{"formula": "NbVO4", "sg": "Cmmm, No. 65", "xc": "DFT-PBEsol", "volume [Å³ per atom]": 10.8}
{"formula": "Mg3ZnO4", "sg": "P4/mmm", "case": "at 2.5 GPa", "xc": "DFT-PBE", "volume [Å³ per atom]": 9.7}
{"formula": "ordered Sn0.25Ge0.75", "sg": "P-4m2, No. 115", "xc": "DFT (LDA)", "volume [Å³ per atom]": 24.5}
{"formula": "InS", "sg": "C2/m", "case": "at 1.5 GPa", "experimental value": "InS (Pnnm) at ambient pressure: volume = 23.29 Å³/atom (diffraction)", "xc": "vdW-DF-cx", "volume [Å³ per atom]": 21.9}
{"formula": "BeTeO4", "sg": "I-4", "xc": "DFT-PBEsol", "volume [Å³ per atom]": 14.9}
{"formula": "ZnSn3O4", "sg": "I4mm", "xc": "r²SCAN+D3(BJ)", "volume [Å³ per atom]": 16.7}
{"formula": "Zn2CdSe3", "sg": "P3m1, No. 156", "case": "ε_[11-20] = +1.5%, uniaxial", "xc": "DFT-r2SCAN", "volume [Å³ per atom]": 24.8}
{"formula": "Sn2Cu3Ag3", "sg": "Pmm2, No. 25", "xc": "DFT-PBEsol", "volume [Å³ per atom]": 16.1}
{"formula": "ordered Ga0.5Al0.5Sb0.75As0.25", "sg": "Fmm2, No. 42", "xc": "PBE+D3(BJ)", "volume [Å³ per atom]": 27.6}
{"formula": "argutite (germanium dioxide)", "experimental value": "volume = 9.23 Å³/atom (diffraction)", "xc": "PBE+D3", "volume [Å³ per atom]": 9.9}
{"formula": "PtTiZr2Si4", "sg": "Pm, No. 6", "case": "biaxially strained by +2% in the (001) plane", "xc": "PET-MAD-S 1.6 (machine-learned potential)", "volume [Å³ per atom]": 16.9}
{"formula": "magnesium scandium sulfide thiospinel", "experimental value": "volume = 21.43 Å³/atom (diffraction)", "xc": "PET-OMat-S (machine-learned potential)", "volume [Å³ per atom]": 21.9}
{"formula": "La5N4As", "sg": "C2/m, No. 12", "xc": "DFT-PBEsol", "volume [Å³ per atom]": 20.4}
{"formula": "FeB-type hafnium monosilicide", "sg": "Pnma, No. 62", "case": "ε_[100] = -1%, uniaxial", "experimental value": "unstrained HfSi (Pnma): volume = 16.97 Å³/atom (diffraction)", "xc": "rev-vdW-DF2", "volume [Å³ per atom]": 17.0}
{"formula": "InAg", "sg": "Pm, No. 6", "case": "biaxially strained by -0.8% in the (001) plane", "xc": "SevenNet-l3i5 (machine-learned potential)", "volume [Å³ per atom]": 21.5}
{"formula": "MoTiCN", "sg": "P3m1, No. 156", "case": "ε_[1-100] = -1%, uniaxial", "xc": "CHGNet 0.3.0 (machine-learned potential)", "volume [Å³ per atom]": 10.3}
{"formula": "tetragonal tungsten disilicide", "sg": "I4/mmm, No. 139", "case": "ε_[100] = -3%, uniaxial", "experimental value": "unstrained WSi2 (I4/mmm): volume = 13.48 Å³/atom (diffraction)", "xc": "MACE-MPA-0 (machine-learned potential)", "volume [Å³ per atom]": 13.3}
{"formula": "PtNbTe4", "sg": "P2/m, No. 10", "xc": "PBE+D3(BJ)", "volume [Å³ per atom]": 25.7}
{"formula": "Sn3SeTe2", "sg": "P-3m1", "case": "at 2 GPa", "xc": "DFT-r2SCAN", "volume [Å³ per atom]": 29.2}
{"formula": "SnO2", "sg": "R32", "experimental value": "SnO2 (P42/mnm): volume = 11.92 Å³/atom (diffraction)", "xc": "rigid-ion Morse (force field)", "volume [Å³ per atom]": 29.0}
{"formula": "zinc germanium nitride (ZnGeN2)", "sg": "P-6m2, No. 187", "experimental value": "ZnGeN2 (Pna21): volume = 11.40 Å³/atom (diffraction)", "xc": "PBE+D3(BJ)", "volume [Å³ per atom]": 12.9}
{"formula": "Al2Ga2P3As", "sg": "Pm", "xc": "DFT-r2SCAN", "volume [Å³ per atom]": 21.1}
{"formula": "ZrSe3", "sg": "P21/m", "case": "-1% uniaxial strain along [010]", "experimental value": "unstrained ZrSe3 (P21/m): volume = 23.89 Å³/atom (diffraction)", "xc": "PBE+D3(BJ)", "volume [Å³ per atom]": 22.8}
{"formula": "FeBaSTe", "sg": "Pmm2, No. 25", "xc": "DFT-PBEsol", "volume [Å³ per atom]": 25.6}